Compound  Symmetry  Method  Cell volume per atom [Å3/atom]  observed
HfTi2Si3C6  No. 8  PET-OMAD-S (machine-learned potential)  12  -
ZrS2  Pca21  PET-OMat-S (machine-learned potential)  20  -
HfN  No. 194  SevenNet-0 (machine-learned potential)  12  HfN (Fm-3m): volume 11.53 Å³/atom (diffraction)
ordered InSe0.5S0.5  No. 31  PET-OMat-S (machine-learned potential)  28  -
Co2AsI  P-6m2  DFT (PBEsol)  16  -
BaSrPbHfO6  No. 216  optB88-vdW  15  -
ordered Sn1.5Ge0.5SiN4  No. 6  DFT (PBEsol)  13  -
CuSb4AlTe8  No. 12  rev-vdW-DF2  30  -